Calculated properties

Q: What does r²SCAN+D3(BJ)-ATM give for 2H-copper gallium oxide?
A: The theoretical smallest direct gap is 2.231 eV.
Experiment gives CuGaO2 (Pna21) a band gap of 1.47 eV (powder, diffuse reflectance absorption edge).

Q: What does LDA give for ScSbTe3 (No. 10) (remark: doubtful: the gap is so narrow that the bands may be crossed or inverted)?
A: The theoretical smallest direct gap is 0.400 eV.

Task: estimate the PBEsol result for the (11-20) surface of Cd5S3Se2 (R3m) (4.2 Å film).
Answer: theoretical smallest direct gap 1.987 eV

Task: estimate the PBEsol result for the silicon dioxide (100) surface (No. 33) (10.3 Å film).
Answer: theoretical smallest direct gap 2.262 eV
Measurements on bulk SiO2 (P42/mnm) find an optical gap of 8.75 eV (single crystal, 290 K, optical absorption threshold).

Q: What does PBE0@PBE give for the (100) surface of beta-Ga2O3 (C2/m) (18.2 Å film)?
A: The theoretical smallest direct gap is 4.408 eV.
As measured, bulk Ga2O3 (β, C2/m) has a smallest direct gap of 4.9 eV (ARPES).

Q: What does HSE06 give for the GeSi5 (100) surface (No. 44) (3.9 Å film, hydrogen-capped)?
A: The theoretical smallest direct gap is 2.919 eV.

Task: estimate the r2SCAN result for PdSeS (No. 14) (remark: doubtful: the gap is so narrow that the bands may be crossed or inverted).
Answer: theoretical smallest direct gap 0.719 eV
In experiments on PdSeS (alloy, Pbca), the band gap is 0.65 eV.

Q: What does WC give for LiMgAs (F-43m)?
A: The theoretical smallest direct gap is 1.631 eV.

Q: What does HSE06 give for the anticotunnite sodium sulphide (010) surface (10.8 Å film)?
A: The theoretical smallest direct gap is 2.718 eV.

Q: What does HSE06@PBE give for the double perovskite BYNO (110) surface (9.0 Å film)?
A: The theoretical smallest direct gap is 3.850 eV.
Measurements on bulk Ba2YNbO6 (Fm-3m) find a band gap of 3.8 eV (powder, diffuse reflectance).

Task: estimate the PBEsol result for the HfThSi2O8 (100) surface (No. 119) (10.3 Å film).
Answer: theoretical smallest direct gap 4.354 eV

Task: estimate the HSE06+D3(BJ) result for Al2GaP2As (No. 156).
Answer: theoretical smallest direct gap 2.447 eV